DFT results

Task: estimate the DFT (LDA) result for TiTe2 (P63mc).
Answer: atomic volume 25.2 Å^3/atom
As measured, TiTe2 (P-3m1) has a volume of 26.76 Å³/atom (diffraction).

Task: estimate the AM05 result for Ti₂GeN (P6₃/mmc).
Answer: atomic volume 12.5 Å^3/atom

Task: estimate the SCAN+rVV10 result for CdBe₄S₂Se₃ (Imm2) (-1.5% uniaxial strain along [010]).
Answer: atomic volume 17.6 Å^3/atom

Task: estimate the HISS result for Pd₂In₃ (P-3m1) (+1% uniaxial strain along [11-20]).
Answer: atomic volume 19.9 Å^3/atom

Q: What does DFT-r2SCAN give for ordered Hg₀.₅Cd₀.₅S₀.₅Se₀.₅ (P6₃mc)?
A: The atomic volume is 27.4 Å^3/atom.

Task: estimate the DFT-PBEsol result for AcBr2I (Cmcm).
Answer: atomic volume 32.9 Å^3/atom

Q: What does DFT-HSE06 give for MnCd₃Te₄ (P-43m) (remark: not the ground state)?
A: The atomic volume is 34.6 Å^3/atom.

Q: What does r²SCAN+SOC give for LaCuGa (Imm2)?
A: The atomic volume is 21.4 Å^3/atom.

Task: estimate the GAM result for CsKS (P4₂/mmc).
Answer: atomic volume 42.3 Å^3/atom

Q: What does DFT-HSE06 give for Zr2GaN (C2/m)?
A: The atomic volume is 15.9 Å^3/atom.

Q: What does DFT-HSE06 give for ordered Hf₀.₅Ti₀.₅Ta₂ (F-43m)?
A: The atomic volume is 19.4 Å^3/atom.

Task: estimate the WC result for HgTe (F-43m) (+1.2% biaxial strain in the (001) plane).
Answer: atomic volume 35.1 Å^3/atom
In the lab, unstrained HgTe (F-43m) shows a volume of 33.70 Å³/atom (diffraction).

Task: estimate the DFT-r2SCAN result for Cu3PS4 (Pmn21).
Answer: atomic volume 17.1 Å^3/atom
Experimentally, it has a volume of 17.52 Å³/atom (diffraction).

Task: estimate the DFT (LDA) result for VAu₄ (I4/mmm) (-1.5% biaxial strain in the (001) plane).
Answer: atomic volume 15.8 Å^3/atom

Q: What does HISS give for CuHg₂InS₄ (Cm)?
A: The atomic volume is 23.3 Å^3/atom.

Task: estimate the HSE06+D3(BJ) result for VMoNbS₆ (Cm) (+1% biaxial strain in the (001) plane).
Answer: atomic volume 17.0 Å^3/atom

Task: estimate the PET-OMAD-S (machine-learned potential) result for Zr₂In (I4/mmm).
Answer: atomic volume 21.9 Å^3/atom

Q: What does r²SCAN+D3(BJ)-ATM+SOC give for CuAuZnGeTe₄ (I-4)?
A: The atomic volume is 28.1 Å^3/atom.

Q: What does DFT-PBEsol give for MgZr₃Cu₂NiAl₂ (Amm2)?
A: The atomic volume is 16.5 Å^3/atom.

Q: What does r²SCAN-L give for SrMgS₂O₈ (R-3)?
A: The atomic volume is 11.7 Å^3/atom.

Q: What does DFT-r2SCAN give for ordered Ba₀.₅Sr₀.₅ (P-3m1)?
A: The atomic volume is 61.3 Å^3/atom.

Q: What does DFT-PBEsol give for MnAl (P4/mmm)?
A: The atomic volume is 12.4 Å^3/atom.

Task: estimate the DFT-r2SCAN result for anti-CdI2-type Ti₂O (P-3m1) (-2% uniaxial strain along [1-100]).
Answer: atomic volume 12.0 Å^3/atom

Task: estimate the DFT (LDA) result for Si2GeSn (Fmm2).
Answer: atomic volume 24.8 Å^3/atom